Simulation summary

[RPBE] tetragonal MnFeCoPd (P4mm, no. 99): N(E) within ~0.4 eV of EF = 1.023 states/eV per atom, largest atomic spin magnetic moment = 3.248 Bohr magnetons
[SevenNet-0 (machine-learned potential)] hexagonal WNbP2Cl2 (P-6m2, no. 187) (remark: doubtful: it includes the strain energy of another functional's geometry): ΔEf = -0.36 eV atom⁻¹
[PET-OMat-S (machine-learned potential)] trigonal SnPb2SeTe2 (P-3m1, no. 164): GH = 20.06 GPa, Young's modulus (Voigt–Reuss–Hill average) = 51.73 GPa, elastic tensor component C11 = 66.72 GPa, elastic tensor component C12 = 22.19 GPa, elastic tensor component C13 = 34.00 GPa, elastic tensor component C33 = 55.19 GPa
[PBEsol+U] rhombohedral Cu2ReMoO6 (R-3, no. 148): N(E) within ~0.2 eV of EF = 0.537 states/eV per atom
[PBEsol] hexagonal LuAuSn (P6_3mc, no. 186), pressure: 3 GPa: cell volume per atom = 21.4 A^3/atom; vs experimental value: LuAuSn (F-43m) at ambient pressure: volume 23.58 Å³/atom (diffraction)
[PBEsol] rock-salt zinc monoxide, -1.6% (001) biaxial strain: softest optical mode frequency at q = 0 (negative if unstable) = 153.4 cm^-1, average high-frequency dielectric constant = 5.348, polarization-averaged long-wavelength refractive index = 2.313, birefringence Δn (ne − no) = 0.002; vs experimental value: unstrained ZnO (hexagonal, P63mc): refractive index 2.02 (anisotropic), size of the birefringence 0.016 (at 589 nm); unstrained ZnO (wurtzite, P63mc): electronic permittivity 3.72 (low temperature)
[PBE] BaZrNi8Sn2 (Cmmm), -2.25% uniaxial strain along [100]: cell volume per atom = 15.7 A^3/atom
[PBEsol] tetragonal BaPbZr2O6 (P4/mmm, no. 123), +3% axial strain in the [110] direction: strain energy Es = 8.248 meV atom⁻¹, applied uniaxial stress (σ > 0 for tension) = 6.273 GPa
[PBEsol] SnGeO2, sheet (remark: doubtful): E_vac − E_VBM = 5.25 eV
[revPBE] hexagonal TaPbSe2 (P-6m2, no. 187): cell volume per atom = 25.4 A^3/atom; vs experimental value: volume 23.96 Å³/atom (diffraction)
[optB88-vdW] trigonal ReMoS2Te2 (P3m1, no. 156), +2% (0001) biaxial strain: cell volume per atom = 22.0 A^3/atom
[PBE] SnC (P63mc), -0.8% uniaxial strain along [1-100]: theoretical E_gap = 0.69 eV
[r2SCAN+D3(BJ)] tetragonal CuGaBTe4 (I-4, no. 82), -3% axial strain in the [001] direction: theoretical E_gap = 0.00 eV
[PBEsol] monoclinic AlGa3N2Sb2 (Cm, no. 8), pressure: 1.5 GPa: cell length a = 11.83 Å, unit-cell parameter b = 3.073 Å, c = 8.782 Å, ρ = 6.089 g/cm³, mean nearest-neighbour distance = 2.136 Å, minimum distance from Al to its nearest neighbors = 1.925 Å
[HSE06@PBE] 8H-carborundum (P6_3mc, no. 186), +3% (10-10) biaxial strain: theoretical minimum direct band gap = 3.783 eV; vs experimental value: unstrained SiC (cubic, F-43m): smallest direct gap 6.0 eV (300 K)
[PBE] hexagonal Cr2SbBi (P-6m2, no. 187): cell volume per atom = 21.8 A^3/atom
[SevenNet-l3i5 (machine-learned potential)] InScO3 (P3m1) (remark: without LO-TO splitting): highest-frequency Γ mode without LO–TO splitting = 555 cm^-1
[SevenNet-l3i5 (machine-learned potential)] BaCrSb2 (I4/mmm) (remark: doubtful: it relaxed to a cell whose proportions differ from the given one's by over 8%; without LO-TO splitting): highest-frequency Γ mode without LO–TO splitting = 130 cm^-1
[rev-vdW-DF2] TiNb2MoCo8 (P-4m2): N(E) within ~0.4 eV of EF = 1.614 states/eV per atom, spin polarization ratio near the Fermi energy = -9.15 %, largest atomic spin magnetic moment = 0.412 Bohr magnetons
[PBEsol] tetragonal ordered Ge0.5Si0.5S2 (I-4, no. 82): cell volume per atom = 22.5 A^3/atom
[PBEsol] rhombohedral Ti2Mo2C3 (R3m, no. 160), -1% (0001) biaxial strain: N(E) within ~0.2 eV of EF = 0.520 states/eV per atom, strain energy Es = 3.937 meV atom⁻¹, average in-plane stress (tensile positive) = -5.679 GPa
[PBEsol] hexagonal Mg3BiPAs2 (P-6m2, no. 187), pressure: 0.5 GPa: cell volume per atom = 28.8 A^3/atom
[MACE-MPA-0 (machine-learned potential)] Ti2SO (Imm2): cell volume per atom = 13.5 A^3/atom
[r2SCAN] orthorhombic ordered Sn2.25Si0.75O4 (C222, no. 21), -1.5% (001) biaxial strain: distance from silicon to the furthest atom in its first coordination sphere = 1.878 Å, ε⊥ (normal to the (001) plane) = 0.577 %
[WC] rhombohedral In2GaAlO6 (R3, no. 146), -0.8% (0001) biaxial strain (remark: doubtful): mh* (harmonic average over directions) = 2.048 m₀
[rev-vdW-DF2] rhombohedral PbGeBi2 (R3m, no. 160): cell volume per atom = 34.4 A^3/atom
[PBE] CdSiBi2 (P3m1) (remark: doubtful): N(E) within ~0.2 eV of EF = 0.444 states/eV per atom
[PBEsol] Ba3Zr2O7 (I4/mmm): electron effective mass m* = 0.51 m₀
[LDA] trigonal Cd4Zn2S3Se3 (P3m1, no. 156): mh* (harmonic average over directions) = 0.189 m₀
[revPBE] ZrTaCu2 (P4mm), at 4 GPa: cell volume per atom = 16.1 A^3/atom
[CHGNet 0.3.0 (machine-learned potential)] orthorhombic carbon dioxide (Pccn, no. 56): cell volume per atom = 8.3 A^3/atom; vs experimental value: CO2 (Pa-3): volume 14.82 Å³/atom (150 K, diffraction)
[GW (G0W0@PBEsol)] trigonal Cd2ZnF6 (P-3m1, no. 164): theoretical E_gap = 5.45 eV